DFT results

Formula  Symmetry  System  Functional  Remark  Result  expt.
HfZrGe2O8  I-4  -  DFT-PBE  -  theoretical energy band gap 3.83 eV  -
Mn2SrAs2  P-3m1  in the ferromagnetic phase  DFT (LDA)  -  total magnetic moment per atom 0.75 Bohr magnetons per atom  -
C  -  sheet, -3% biaxial strain in its plane  DFT (LDA)  -  theoretical energy band gap 0.00 eV  -
ReWS2Se2  P-3m1  -  rSCAN  -  theoretical energy band gap 0.00 eV  -
Zn2Mg5O7  I4/mmm  -  DFT-PBE  -  average volume per atom 9.8 Å³ per atom  -
Al2FeLa3O9  P4/mmm  -  DFT-PBEsol  -  near-Fermi-level density of states (DOS, window half-width ≈ 0.4 eV) 0.184 states/eV per atom; spin polarization P close to the Fermi level -58.85 %; maximum local spin moment 1.949 Bohr magnetons  -
ScAgO2  P6_3/mmc  -  DFT-PBEsol  without LO-TO splitting  top zone-centre optical mode 671 1/cm  -
Sn3Sr2BaO9  P-3m1  -  LAK  -  m_e* 0.24 m_e  -
RuGe  Pm-3m  -  DFT-PBE  -  B_0 212 GPa  -
diiron silicide  P6_3/mmc  pressurized to 6 GPa  DFT-PBEsol  -  average volume per atom 10.7 Å³ per atom  -
In3P2Sb  P3m1  -  DFT-PBE  doubtful  polycrystalline shear modulus in the Voigt-Reuss-Hill approximation 21.48 GPa; VRH-averaged elastic modulus E 56.27 GPa; C11 78.72 GPa; C12 39.71 GPa; C13 27.16 GPa; C33 98.24 GPa  -
4H-silicon carbide  -  +1.2% isotropic strain within the (0001) plane  EDIP (force field)  without LO-TO splitting  top zone-centre optical mode 1091 1/cm  unstrained SiC (3-layer polytype, F-43m): highest zone-centre phonon 795 cm⁻¹ (Raman)
Pb5CdO6  -  2D sheet, uniaxial ΔL/L_0 = +0.5% along the in-plane direction orthogonal to a shortest lattice vector  revPBE  -  E_vac − E_VBM 4.18 eV  -
Zr2FeSe2S2  Cm  +0.5% biaxial strain in the (001) plane  DFT-PBE  -  average volume per atom 21.6 Å³ per atom  -
ordered Sc0.75In0.25N  Pm-3m  -1.6% isotropic strain within the (001) plane  DFT-PBE  doubtful  ε(0) 73.3  -
ZnK4P2  C222_1  -  DFT-r2SCAN  -  maximum first-shell Zn–neighbour separation r_max 2.189 Å  -